First-principles data

## ordered Hf0.5Zr0.5Se2 [C2/m]
rVV10 results
E_form: -1.3 eV atom⁻¹

## epsilon-Ti2N [P42/mnm]
LDA results
DOS within ~0.2 eV of EF: 0.485 states/eV per atom

## Hf2ZrCuN [P4/mmm]
r2SCAN-L results
E_form: -0.7 eV atom⁻¹

## Ag2YBiTe4 [P2/m], on the lattice of Na2YBiTe4
r²SCAN results
remark: without LO-TO splitting
highest phonon wavenumber at q = 0 (without LO–TO splitting): 148 cm⁻¹

## Y3Al2InN6 [C2/m]
HSE results
wavenumber of the lowest-lying optical phonon at the Brillouin zone centre (negative if imaginary): -317.8 cm⁻¹

## baddeleyite-type NbNO, biaxial ε∥ = +0.5%, (010) plane
r2SCAN+D3(BJ) results
cell volume per atom: 11 A^3/atom
experiment: unstrained NbNO (P21/c): volume = 10.65 Å³/atom (diffraction)

## CdZnSi2SbP3 [P1], at 4 GPa
HSE results
remark: without LO-TO splitting
highest phonon wavenumber at q = 0 (without LO–TO splitting): 513 cm⁻¹

## ZnCd3Te3S [Cm]
r2SCAN+D3(BJ)-ATM results
electron effective mass m*: 0.11 m_e

## Si3H12GaN [R3m]
DD-r2SCANH results
calculated smallest valence-to-conduction band gap at the same k-point: 7.538 eV

## Ga3AlPAs3 [R3m], biaxial ε∥ = +2.4%, (11-20) plane
r2SCAN+rVV10 results
cell volume per atom: 23 A^3/atom

## GaAlAsSb [P3m1]
r²SCAN results
wavenumber of the lowest-lying optical phonon at the Brillouin zone centre (negative if imaginary): 36.28 cm⁻¹

## KAuO2 [Cmcm]
r²SCAN results
static εr: 6

## LiIrSe2 [R-3m], biaxial ε∥ = +1.5%, (11-20) plane
GGA-PBEsol results
remark: doubtful
average high-frequency dielectric constant: 14.01
n_avg (long-wavelength limit, mean over directions): 3.743

## MgZn4Se3Te2 [Cm]
GGA-PBEsol results
wavenumber of the lowest-lying optical phonon at the Brillouin zone centre (negative if imaginary): 46.40 cm⁻¹

## AlB3N3P [R3m]
PET-OMat-S (machine-learned potential) results
wavenumber of the lowest-lying optical phonon at the Brillouin zone centre (negative if imaginary): 148.1 cm⁻¹

## BeOsSn [I4mm]
N12 results
E_form: -0.1 eV atom⁻¹

## RbK4AuP2 [R-3m]
HSE03 results
calculated bandgap energy: 1.5 eV

## ordered Hf0.5Ti0.5S2 [C2/c]
rVV10 results
remark: doubtful
electron effective mass m*: 0.67 m_e

## Ir2CuZn4 [Cmmm]
r²SCAN results
cell volume per atom: 14 A^3/atom

## sanmartinite (ZnWO4), +1.2% strain applied along the [001] axis
DD-r2SCANH results
calculated smallest valence-to-conduction band gap at the same k-point: 5.048 eV

## Mn2As [P4/nmm], +1% uniaxial strain along [100]
r²SCAN results
DOS within ~0.2 eV of EF: 0.518 states/eV per atom
spin polarization near EF: -9.07 %
largest on-site spin moment: 4.018 μB
experiment: unstrained Mn2As (P4/nmm): ordered moment = 3.7 μB (for Mn, site I, neutron diffraction)

## HfTiBS [P-3m1]
r²SCAN results
ab-plane electron-phonon resistivity at 300 K: 20.20 uOhm cm
e-ph resistivity at 300 K (I ∥ c): 143.2 uOhm cm
electron-phonon coupling strength λ: 0.378
average distance an electron travels between collisions at 300 K: 5.266 nm

## L11 PtCu [R-3m]
vdW-DF-cx results
DOS within ~0.2 eV of EF: 0.412 states/eV per atom
average electron speed at the Fermi level: 7.678 10⁵ m/s
direction-averaged Drude plasma frequency: 7.074 eV
Drude plasma frequency for light polarized in the basal plane: 7.909 eV
Drude plasma energy ħω_p along the c axis: 5.005 eV
ρ × λ (directional average): 8.218 10⁻¹⁶ Ω m²

## Fe2CrCSn [P4/mmm], +1.5% uniaxial strain along [001]
HSE results
remark: doubtful
wavenumber of the lowest-lying optical phonon at the Brillouin zone centre (negative if imaginary): 117.2 cm⁻¹

## PbHgS2 [P3m1]
GGA-PBEsol results
remark: without LO-TO splitting
highest phonon wavenumber at q = 0 (without LO–TO splitting): 271 cm⁻¹

## ordered Cd0.5Hg0.5S [R3m], pressurized to 6 GPa
HSE results
wavenumber of the lowest-lying optical phonon at the Brillouin zone centre (negative if imaginary): 17.16 cm⁻¹

## RbNaAg2Se2 [P-3m1]
PET-OMAD-S (machine-learned potential) results
cell volume per atom: 25 A^3/atom

## ordered Al0.5In0.5N [P-4m2], +2% strain applied along the [100] axis
r2SCAN+D3(BJ) results
static εr: 10

## Ba2LaNbO6 [C2/m], -1% uniaxial strain along [100]
LC-ωPBE results
remark: without LO-TO splitting
highest phonon wavenumber at q = 0 (without LO–TO splitting): 809 cm⁻¹

## Rb2BaThS4 [P2/m]
HSE results
calculated bandgap energy: 3.2 eV

## IrRh [Pmmn]
AM05 results
calculated bandgap energy: 0.0 eV

## Cu3In2ScO6 [C2/m]
PET-OMat-S (machine-learned potential) results
remark: without LO-TO splitting
highest phonon wavenumber at q = 0 (without LO–TO splitting): 643 cm⁻¹